Simulation summary

PBEsol predicts that GeS in R3m ((0001) in-plane biaxial strain of -4.5%) has an E_strained − E_unstrained of 30.15 meV/atom and a mean in-plane normal stress in the tension-positive convention of -4.646 GPa. PET-OMat-S (machine-learned potential) gives fluorite PrO2 in Fm-3m a softest optical mode frequency at q = 0 (negative if unstable) of 211.4 cm^-1. PBEsol gives AgNa₃O in Pm3̄m a volume per atom of 19.5 Å³/atom. r2SCAN predicts that NaCl-type TbAs has an electronic DOS in a window of about ±0.2 eV centered on the Fermi energy of 0.058 states/eV per atom, an electron spin polarization in an energy window around EF of 66.02 % and a maximum atom-resolved spin moment of 5.828 Bohr magnetons. As measured, it has an ordered moment of 7.7 μB (powder, for Tb, neutron diffraction). SCAN predicts that InVP2Br2 in P-6m2 has an electronic DOS in a window of about ±0.2 eV centered on the Fermi energy of 0.537 states/eV per atom. MACE-MPA-0 (machine-learned potential) gives Pt₃Se₂Te₄ in C2/m (C2/m-ordered, unlike-pair fraction 39%) (remark: doubtful: it includes the strain energy of another functional's geometry) a formation energy from the elements of -0.39 eV atom⁻¹. PBE+rVV10L gives PbIn₂ in Fd3̄m an electronic DOS in a window of about ±0.2 eV centered on the Fermi energy of 0.502 states/eV per atom. optB88-vdW gives In₃P₂As in P3̄m1 an electronic DOS in a window of about ±0.2 eV centered on the Fermi energy of 0.498 states/eV per atom. PBE predicts that Li in Im3̄m has an elastic tensor component C44 of 10.97 GPa and a VRH Poisson's ratio of 0.361. When it is measured, the C44 is 8.78 GPa (bcc, single crystal, 298 K) and the Poisson's ratio is 0.3734 (298 K, quasi-isotropic). PBEsol predicts that ZrHfCo₄Si₄ in C2/m (uniaxially strained by +3% along [100], zero transverse strain) has a theoretical Eg of 0.00 eV. HSEsol predicts that BaTiO3 in Amm2 (+2.4% biaxial strain in the (001) plane) has a theoretical lowest direct bandgap of 3.753 eV. Experimentally, unstrained BaTiO3 (tetragonal, P4mm) has a smallest direct gap of 3.13 eV (single crystal, 298 K, from k^2 extrapolation, optical absorption edge). PET-MAD-S 1.6 (machine-learned potential) gives GaTlPAs in Pmm2 (+2% uniaxial strain parallel to [001]) a softest optical mode frequency at q = 0 (negative if unstable) of 52.14 cm^-1. r2SCAN gives InCdScO₄ in R3m (pressure: 10 GPa) a volume per atom of 12.9 Å³/atom. PBEsol predicts that a freestanding sheet of Cd₂Mg₂I₅Cl₃ (strained +1% along both in-plane axes) has an E_strained − E_unstrained of 0.813 meV/atom and an average in-plane stress (tensile positive) of 0.380 N/m. PBE predicts that Ga₂V in P6₄22 has a theoretical Eg of 0.00 eV. r2SCAN gives TiZr2TaSe8 in C2/m (remark: doubtful: the average over energy may be far from the value at the Fermi level itself, and can even change the other way) an electronic DOS in a window of about ±0.4 eV centered on the Fermi energy of 0.306 states/eV per atom.